Calculated properties

HSE06 hybrid DFT run on Mg3Pb5S8 in Amm2, neutral sulfur vacancy (site 6 of 6), 32-atom cell, from the pure elements (remark: doubtful: it includes the strain energy of another functional's geometry) finished: formation energy = 2.55 eV
PET-OMat-S (machine-learned potential) run on Sc5Sb4Te (001) surface in I4/m, 5.8 Å film finished: surface energy = 0.44 J/m^2
HSE06 hybrid DFT run on NiAlP (110) surface in F-43m, 3.8 Å film (remark: doubtful: it includes the strain energy of another functional's geometry) finished: surface energy = 1.27 J/m^2
MGGAC run on Ga3Al3PAs5 in Pm, neutral gallium vacancy (next to 3 As and 1 P), 24-atom cell (remark: doubtful: the moment doesn't fit the electron count, so bands are partly filled on this k-mesh) finished: net spin magnetic moment per cell = 1.227 μ_B, largest atomic spin magnetic moment = 0.328 μ_B
r2SCAN+D3(BJ)-ATM+SOC run on Hf2TaSe3Te3 in Cm finished: density of electronic states g(E) within roughly 0.2 eV on either side of the Fermi level = 0.377 states/eV per atom
r2SCAN+D3(BJ) run on GaBNP in C2/m, sheet, 1 layer finished: ionization potential (IP) = 5.53 eV
DFT (PBEsol) run on Fe2Se3 in R-3c finished: formation energy per atom = -0.34 eV/atom
PET-OMat-S (machine-learned potential) run on TaNiP in Pnma finished: cell volume per atom = 13.0 A^3/atom
HSE12 run on FeCr2Se4 (010) surface in C2/m, 9.0 Å film finished: largest atomic spin magnetic moment = 3.594 μ_B
DFT (PBEsol) run on SrCaPd4In2 in P-6m2, neutral Pd vacancy (11-fold site), 32-atom cell, from the pure elements finished: formation energy = 1.14 eV
DFT (PBEsol) run on TiWCo4Ni2 in Pmm2 finished: density of electronic states g(E) within roughly 0.4 eV on either side of the Fermi level = 0.836 states/eV per atom, degree of spin polarisation around E_F = -19.33 %, largest atomic spin magnetic moment = 0.473 μ_B
HSE03 run on Mg4Pt5Sn6 in Cm, neutral magnesium vacancy (site 4 of 4), 45-atom cell finished: density of electronic states g(E) within roughly 0.4 eV on either side of the Fermi level = 0.367 states/eV per atom
MACE-MPA-0 (machine-learned potential) run on ScAlN2 in C2/m, tin on the aluminum site (site 3 of 3), 1 in 8 finished: substitutional energy = 3.42 eV
HISS run on Ruddlesden-Popper Sr2TiO4 (100) surface in I4/mmm, 3.9 Å film finished: theoretical band gap = 4.63 eV [measured: bulk Sr2TiO4 (I4/mmm): band gap = 3.5 eV (powder, UV-Vis against BaSO4)]
r2SCAN meta-GGA run on ScInTe2 in R3m finished: density of electronic states g(E) within roughly 0.4 eV on either side of the Fermi level = 0.218 states/eV per atom
r2SCAN meta-GGA run on orthorhombic BaTiO3, iridium on the titanium site, 12.5% Ir finished: theoretical widest DOS gap near the Fermi level E_F = 1.333 eV, theoretical highest occupied to lowest unoccupied eigenvalue gap = 0.000 eV [measured: undoped BaTiO3 (P4mm): band gap = 3.1 eV (bulk)]
r2SCAN meta-GGA run on CoCu4Al5 in C2/m, (010) surface, 8.0 Å film (remark: doubtful) finished: density of electronic states g(E) within roughly 0.2 eV on either side of the Fermi level = 0.443 states/eV per atom
HSE06 hybrid DFT run on Li5NBr2 in Immm, selenium on the bromine site, 1 in 8 finished: theoretical widest DOS gap near the Fermi level E_F = 2.533 eV, theoretical highest occupied to lowest unoccupied eigenvalue gap = 0.336 eV, net spin magnetic moment per cell = 1 μ_B, largest atomic spin magnetic moment = 0.514 μ_B
r2SCAN meta-GGA run on MnSeO4 in Cmcm finished: cell volume per atom = 13.1 A^3/atom [measured: MnSeO4 (Pnma): volume = 13.39 Å³/atom (diffraction)]
r2SCAN meta-GGA run on KAuCl2 in C2/m finished: cell volume per atom = 37.6 A^3/atom
HISS run on Nb2Ru3In (110) surface in P4/mmm, 4.5 Å film finished: theoretical band gap = 0.00 eV
r2SCAN+rVV10 run on MnCo2Sn in Fm-3m finished: magnetic moment = 1.30 Bohr magnetons per atom [measured: saturation moment per atom = 1.27 μB]
r2SCAN meta-GGA run on Tl2SeSO4F2 in Pm finished: theoretical band gap = 3.13 eV
HSE12 run on ScAgCuIn in F-43m finished: density of electronic states g(E) within roughly 0.2 eV on either side of the Fermi level = 0.267 states/eV per atom, Fermi velocity averaged over the Fermi surface = 7.732 10⁵ m/s
r2SCAN meta-GGA run on CaAg2GaS4 in I-42m, Te substituting for S, 1 in 16 finished: density of electronic states g(E) within roughly 0.4 eV on either side of the Fermi level = 0.218 states/eV per atom
DFT (PBEsol) run on monoclinic AlNbO4 in C2/m, (001) surface, 12.3 Å film finished: EA = 3.59 eV
DFT (PBEsol) run on Be4SiGe3P2Sb2As4 in P1 finished: cell volume per atom = 20.0 A^3/atom
MS-PBEl run on Mg2Pd (101) surface in I4/mcm, 6.3 Å film finished: vacuum work function = 3.78 eV
HSE06 hybrid DFT run on Fe5Pt2PdNi2 (110) surface in P4/mmm, 7.4 Å film finished: theoretical band gap = 0.00 eV
r2SCAN+D3(BJ) run on CaYPd4Al2 (11-20) surface in P-6m2, 10.8 Å film finished: vacuum work function = 3.79 eV
MACE-MPA-0 (machine-learned potential) run on ZrTi2Al5 in I4/mmm, silicon on the aluminum site (next to 8 Al and 4 Zr), 1 in 25 finished: substitutional energy = 0.18 eV
HISS run on RhTeBr, oxygen on the bromine site in a sheet, 1 in 12 finished: ionization potential (IP) = 6.55 eV